Computed values

In3GaSe2S2 (R3m), +1% biaxial strain in the (0001) plane; PBEsol+D3; volume per atom 25.7 Å³ per atom
hexagonal AlRuZr (P-62m); optB86b-vdW; volume per atom 16.9 Å³ per atom
rhombohedral BaCl6Ni (R-3m); r2SCAN+rVV10; volume per atom 23.7 Å³ per atom
orthorhombic Mg3O8V2 (Cmce), +0.5% biaxial strain in the (100) plane; MACE-MPA-0 (machine-learned potential); volume per atom 11.6 Å³ per atom
tetragonal Cr7Ir (I4/mmm); r2SCAN meta-GGA (remark: doubtful); volume per atom 13.3 Å³ per atom
rhombohedral N2Sn2Sr (R-3m); DFT-LDA (remark: doubtful: it relaxed to a cell whose proportions differ from the given one's by over 8%); volume per atom 18.0 Å³ per atom
cotunnite HfO2 (Pnma); PET-MAD-S 1.6 (machine-learned potential); volume per atom 9.9 Å³ per atom [expt.: HfO2 (P21/c): volume 11.53 Å³/atom (diffraction)]
monoclinic Mg2SnTe4Tl2 (C2/m); r2SCAN meta-GGA; volume per atom 34.0 Å³ per atom
tetragonal Ag2YZn2 (I4/mmm); HSE06 hybrid DFT; volume per atom 19.7 Å³ per atom
monoclinic Cd3GaIn2P3Se3 (Cm), +1.6% biaxial strain in the (010) plane; PET-OMat-S (machine-learned potential); volume per atom 27.5 Å³ per atom
trigonal Ge2MgS2Te (P3m1); HSE06 hybrid DFT; volume per atom 22.7 Å³ per atom
monoclinic AsIn2S3Sc (Cm); DFT (PBEsol); volume per atom 28.0 Å³ per atom
tetragonal Al5Ta (P4/mmm); r2SCAN meta-GGA; volume per atom 16.2 Å³ per atom
tetragonal SnVZr (I4/mmm); r2SCAN+SOC; volume per atom 19.6 Å³ per atom
rhombohedral Al2BaO7Sb2 (R32), +1.2% uniaxial strain along [11-20]; DFT (PBEsol); volume per atom 17.1 Å³ per atom
monoclinic HfV10Zr (C2/m); r2SCAN meta-GGA; volume per atom 14.8 Å³ per atom